Task: estimate the vdW-DF result for M'-type YTaO₄.
Answer: calculated band gap 4.00 eV
As measured, it has an optical gap of 5.1 eV (at an unstated temperature, from absorption and luminescence, on a powder).